Simulation summary

monoclinic platinum vanadium tin sulfide PtV2SnS8 in P2/m, monoclinic | rVV10 | density: 4.677 g/cm³ | mean distance to the nearest neighbour: 2.428 Å | lattice constant a: 6.256 Å | lattice constant b: 3.498 Å | lattice constant c: 10.91 Å | β of the conventional cell: 90.38 °
orthorhombic lanthanum nickel antimonide La2NiSb in Pnma, orthorhombic, -1% uniaxial strain along [001] | PBEsol+DMFT | largest lasting moment of a d shell in the paramagnet: 0.062 μB | largest instantaneous moment of a d shell: 1.024 μB | mass enhancement of the quasiparticles: 1.090
orthorhombic intermetallic Ca8Pd5AuZn2 in Fmm2, orthorhombic, Fmm2 order with 50% unlike pairs | HSE06 | calculated band gap: 0.00 eV
tetragonal intermetallic Hf4Ru5Zn in P4/mmm, tetragonal | r2SCAN+SOC (remark: doubtful: it includes the strain energy of another functional's geometry) | formation energy: -0.71 eV/atom
rhombohedral Ga5Al3N4P4 in R3m, rhombohedral | r2SCAN | volume: 15.4 Å³/atom
Hf2Nb2WC5 in R3m, +0.8% biaxial strain in the (0001) plane | r2SCAN | lattice constant a: 3.220 Å | lattice constant c: 38.85 Å | density: 11.23 g/cm³ | mean distance to the nearest neighbour: 2.253 Å | shortest distance from C to its first shell of neighbours: 2.214 Å | longest distance from C to its first shell of neighbours: 2.308 Å
tetragonal iron indium antimonide Fe6InSb in P4/mmm, tetragonal | PET-OMat-S (machine-learned potential) | shear modulus (Hill average): 56.20 GPa | Young's modulus (Hill average): 145.6 GPa | elastic constant C11: 158.6 GPa | elastic constant C12: 102.5 GPa | elastic constant C13: 96.08 GPa | elastic constant C33: 159.2 GPa
tetragonal HoIn2O4Cl in P4/mmm, tetragonal | PBEsol | formation energy: -1.87 eV/atom
AlYAu2 in Fm-3m | WC | density of states within about 0.2 eV of the Fermi level: 0.419 states/eV per atom | mean Fermi velocity: 8.053 10⁵ m/s
tetragonal intermetallic V5Ga4 in I4/mmm, tetragonal | r2SCAN | volume: 14.0 Å³/atom
rhombohedral intermetallic ScTi3Co8 in R3m, rhombohedral | MACE-MPA-0 (machine-learned potential) (remark: without LO-TO splitting) | highest zone-center phonon: 351 cm-1
Zr4Li in C2/m | r2SCAN | lattice constant a: 11.26 Å | lattice constant b: 3.273 Å | lattice constant c: 7.906 Å | density: 5.721 g/cm³ | mean distance to the nearest neighbour: 2.901 Å | β of the conventional cell: 132.2 °
rhombohedral palladium nickel tin antimonide Pd3NiSn2Sb6 in R-3, rhombohedral, +0.5% biaxial strain in the (10-10) plane | PET-MAD-S 1.6 (machine-learned potential) | volume: 22.7 Å³/atom
monoclinic intermetallic Fe3Co4Pd in Pm, monoclinic, +1.5% biaxial strain in the (001) plane | EAM (force field) | energy relative to the unstrained cell: 2.158 meV/atom | mean in-plane stress, positive in tension: 2.008 GPa
CsPbBr3 in P4/mbm, -2% uniaxial strain along [001] | PBEsol | calculated band gap: 1.59 eV
monoclinic SbP5 in Cm, monoclinic, -3% biaxial strain in the (001) plane | LDA | density of states within about 0.2 eV of the Fermi level: 0.178 states/eV per atom
cubic aluminium in Im-3m, cubic, at 5 GPa | LDA | density of states within about 0.2 eV of the Fermi level: 0.401 states/eV per atom | mean Fermi velocity: 16.09 10⁵ m/s
tetragonal intermetallic Rh3Ni5 in I-4m2, tetragonal | PET-OMat-S (machine-learned potential) | shear modulus (Hill average): 90.92 GPa | Young's modulus (Hill average): 236.0 GPa | elastic constant C11: 258.5 GPa | elastic constant C12: 161.1 GPa | elastic constant C13: 157.2 GPa | elastic constant C33: 281.8 GPa
BaMn2PBi in I4mm | HSE06 (remark: not the ground state) | magnetic moment: 1.63 μB/atom
trigonal tristrontium dibismuthide in P-3m1, trigonal | HSE06 (remark: doubtful: it includes the strain energy of another functional's geometry) | energy relative to the R-3 structure: 26.87 meV/atom
cubic intermetallic YPb3 in Pm-3m, cubic | PET-OMAD-S (machine-learned potential) | volume: 27.8 Å³/atom [experiment: volume = 28.05 Å³/atom (diffraction)]
orthorhombic intermetallic MnPd11 in Immm, orthorhombic | PET-OMat-S (machine-learned potential) (remark: not the ground state) | bulk modulus: 137 GPa
orthorhombic calcium manganese oxide CaMn2O5 in Pmmn, orthorhombic, on the lattice of CaV2O5 | BEEF-vdW | magnetic moment: 0.75 μB/atom
fcc elemental ruthenium, -0.5% biaxial strain in the (111) plane | LDA | density of states within about 0.2 eV of the Fermi level: 1.014 states/eV per atom | mean Fermi velocity: 7.164 10⁵ m/s | energy relative to the unstrained cell: 1.736 meV/atom | mean in-plane stress, positive in tension: -4.035 GPa